Simulation summary

r2SCAN meta-GGA predicts that SrBiZr7O16 (space group P1) has a theoretical density of 6.12 g/cm3, a decomposition energy (negative if stable) of 78 meV/atom and an atomisation energy per atom of 7.00 eV/atom.

r2SCAN meta-GGA predicts that interstitial Si in TaNi6Al (space group P63/mmc) has a volume change on inserting one Si atom of 19.2 Å³ and a difference in total cell magnetic moment (with minus without one interstitial Si atom) of 0.00 μB.

r2SCAN+rVV10 predicts that HgCdSbCl (space group Pmma) has an incompressibility of 23 GPa.

r2SCAN meta-GGA predicts that a (102)-oriented surface of Cu2MgGeTe4 (space group I-42m) has a non-dissociative CH4 adsorption energy with the r2SCAN functional of -0.09 eV.

HSE06+D3 gives chalcopyrite ZnGeSb2 (space group I-42d) a formation energy per atom of 0.01 eV/atom.

r2SCAN+rVV10 predicts that La2InSi2 (space group P4/mbm) has a cell volume per atom of 25.2 Å³ per atom.

r2SCAN meta-GGA gives Cu3Mo2O9 (space group Pnma) a cell volume per atom of 13.9 Å³ per atom. In the lab, Cu3Mo2O9 (Pnma) shows a volume of 13.74 Å³/atom (diffraction).

r2SCAN+rVV10 predicts that a (012)-oriented surface of SnGeSe2 (space group Pmc21) has a specific surface energy of 0.36 J/m².

r2SCAN+rVV10 predicts that LiSn3Te4 (space group I4/mmm) has a cell volume per atom of 29.6 Å³ per atom.

r2SCAN+rVV10 predicts that a (100)-oriented surface of Nb14S5 (space group Pnma) has a specific surface energy of 2.00 J/m².

r2SCAN meta-GGA gives ZrOS (space group P213) a theoretical density of 4.94 g/cm3, a decomposition energy (negative if stable) of -30 meV/atom and an atomisation energy per atom of 6.63 eV/atom. As measured, ZrOS (P213) has a density of 4.87 g/cm³ (cubic).

r2SCAN, quasi-harmonic to first order predicts that Ti4SiN3 (space group P63/mmc) has a direction-averaged linear expansion coefficient αL(300 K) computed with the r2SCAN functional of 7.6 ppm/°C, an average linear thermal expansion coefficient from 300 to 1000 K calculated with r2SCAN of 9.0 ppm/°C, a mode-averaged Grüneisen parameter at 300 K calculated with the r²SCAN functional of 1.73 and an isochoric temperature derivative of pressure at 300 K from r2SCAN of 5.11 MPa/K.

r2SCAN meta-GGA gives a (210)-oriented surface of Zr3Ga2 (space group P4/mbm) a specific surface energy of 1.98 J/m².

r2SCAN meta-GGA predicts that ThFe3Al2 (space group P6/mmm) has a maximum atomic magnetic moment μ_max of 2.60 μB, a spontaneous magnetization of 0.00 T, an unsigned degree of spin polarisation at EF of 0.00 % and an energy gain of the FM state over the most stable alternative spin configuration of -75 meV per magnetic atom.

HSE06 hybrid DFT predicts that AgZn3GaS5 (space group P1) has a theoretical smallest direct gap of 2.91 eV and a bandgap calculated with spin–orbit coupling (SOC) of 2.90 eV.

DFT (PBEsol) gives Hf2TaC2 (space group C2/c) a formation energy per atom of -0.78 eV/atom.